First-principles data

DFT-HSE06 gives tetragonal ordered ZnSe₀.₅S₀.₅ [P4/nmm] (4 + 4 superlattice) a volume per atom of 17.7 Å³/atom.

HISS gives orthorhombic Hf1 Nb2 [Cmcm] a volume per atom of 19.5 Å³/atom.

OFR2 predicts that tetragonal Ru3 Ta2 Ti2 W1 [P4/mmm] (4 + 4 superlattice) has a volume per atom of 15.3 Å³/atom.

DFT-HSE06 predicts that hexagonal CdTe (cadmium telluride) [P6₃/mmc] has a volume per atom of 28.4 Å³/atom. In experiments on CdTe (F-43m), the volume is 34.01 Å³/atom (diffraction).

r2SCAN+D3(BJ)+SOC predicts that hexagonal Ge1 Si1 Y1 [P6/mmm] (2 + 2 superlattice) has a volume per atom of 20.0 Å³/atom.

DFT-PBEsol gives Zr2Cu2SnSiP2 [P-4m2] a volume per atom of 15.9 Å³/atom.

DFT-PBEsol gives K2ScInO4 [P-3m1] (1 + 1 superlattice) a volume per atom of 14.0 Å³/atom.

DFT-PBEsol gives hexagonal Ge2 Y1 [P6/mmm] a volume per atom of 20.9 Å³/atom.